Q: What does PBEsol give for NaInO2 (R-3m)?
A: The elastic stiffness c33 is 144.5 GPa, the elastic stiffness c44 is 43.57 GPa, the ν_H is 0.254, the longitudinal wave speed c_L in a polycrystal is 5.580 km/s, the transverse wave speed c_T in a polycrystalline solid is 3.206 km/s and the θ_D from the mean sound velocity is 457.3 K.

Task: estimate the PBEsol result for CuRu3Al2 (P-3m1).
Answer: elastic stiffness c33 447.3 GPa, elastic stiffness c44 90.76 GPa, intraband plasma frequency ω_p (isotropic average) 4.687 eV, in-plane Drude plasma frequency 4.932 eV, free-carrier plasma energy in the c direction 4.152 eV and ρ × λ (directional average) 7.716 10⁻¹⁶ Ω m²

Experiment gives Mg (A3, P63/mmc) at ambient pressure a Poisson's ratio of 0.291 (298 K). Experiment gives Mg (P63/mmc) at ambient pressure a C33 of 64.7 GPa, a longitudinal speed of sound of 5.77 km/s (polycrystal, 295 K), a transverse speed of sound of 3170 m/s, or 3.17 km/s and a Debye temperature of 320 K (calorimetric, from Cv measurements). Experiment gives Mg (hexagonal, P63/mmc) at ambient pressure a C44 of 16.8 GPa (single crystal).
Task: estimate the PBE result for hcp Mg (at 2 GPa).
Answer: elastic stiffness c33 79.87 GPa, elastic stiffness c44 20.72 GPa, ν_H 0.285, longitudinal wave speed c_L in a polycrystal 6.302 km/s, transverse wave speed c_T in a polycrystalline solid 3.458 km/s and θ_D from the mean sound velocity 410.7 K

Q: What does PBEsol give for ZrWTi2Si4 (I-4m2)?
A: The elastic stiffness c33 is 338.1 GPa, the elastic stiffness c44 is 6.41 GPa and the ν_H is 0.382.

Q: What does PBEsol give for MgGeSe3 (R-3)?
A: The elastic stiffness c33 is 88.68 GPa, the elastic stiffness c44 is 17.64 GPa, the ν_H is 0.344, the longitudinal wave speed c_L in a polycrystal is 4.256 km/s, the transverse wave speed c_T in a polycrystalline solid is 2.073 km/s and the θ_D from the mean sound velocity is 246.6 K.

Q: What does PBEsol give for AlBN2 (R3m) (+0.8% biaxial strain in the (0001) plane)?
A: The elastic stiffness c33 is 653.2 GPa, the elastic stiffness c44 is 122.2 GPa, the strain energy E_s is 1.807 meV per atom, the mean in-plane stress σ_∥ (positive = tensile) is 4.456 GPa, the ν_H is 0.264 and the longitudinal wave speed c_L in a polycrystal is 11.29 km/s.

Task: estimate the PBEsol result for ScInN2 (R3m).
Answer: elastic stiffness c33 228.1 GPa, elastic stiffness c44 35.08 GPa, ν_H 0.354, longitudinal wave speed c_L in a polycrystal 6.208 km/s, transverse wave speed c_T in a polycrystalline solid 2.953 km/s and θ_D from the mean sound velocity 402.7 K

Measurements on HfB2 (P6/mmm) find a Poisson's ratio of 0.12 (298 K).
Task: estimate the PBEsol result for AlB2-type HfB2 (P6/mmm).
Answer: elastic stiffness c33 470.8 GPa, elastic stiffness c44 275.9 GPa, ω_max(Γ) of the simulation cell 819.4 cm^-1, ν_H 0.138, longitudinal wave speed c_L in a polycrystal 7.284 km/s and transverse wave speed c_T in a polycrystalline solid 4.719 km/s

Task: estimate the PBEsol result for MgHgSe2 (P-4m2) (on the lattice of MgCdSe2).
Answer: elastic stiffness c33 59.82 GPa, elastic stiffness c44 20.25 GPa, ν_H 0.378, longitudinal wave speed c_L in a polycrystal 3.475 km/s, transverse wave speed c_T in a polycrystalline solid 1.541 km/s and θ_D from the mean sound velocity 172.3 K

Task: estimate the PBEsol result for layered LiRhO2 (R-3m) (-2% biaxial strain in the (0001) plane).
Answer: elastic stiffness c33 176.7 GPa, elastic stiffness c44 39.06 GPa, strain energy E_s 7.408 meV per atom, mean in-plane stress σ_∥ (positive = tensile) -6.251 GPa, ν_H 0.336 and longitudinal wave speed c_L in a polycrystal 5.744 km/s

Q: What does r2SCAN give for TiNbAlC (P-6m2)?
A: The elastic stiffness c33 is 296.3 GPa, the elastic stiffness c44 is 133.2 GPa, the ν_H is 0.207, the longitudinal wave speed c_L in a polycrystal is 7.957 km/s, the transverse wave speed c_T in a polycrystalline solid is 4.834 km/s and the θ_D from the mean sound velocity is 657.5 K.

Q: What does PBEsol give for TiTaNb2C4 (I-4m2)?
A: The elastic stiffness c33 is 717.7 GPa, the elastic stiffness c44 is 188.0 GPa, the ν_H is 0.209, the longitudinal wave speed c_L in a polycrystal is 8.323 km/s, the transverse wave speed c_T in a polycrystalline solid is 5.048 km/s and the θ_D from the mean sound velocity is 752.8 K.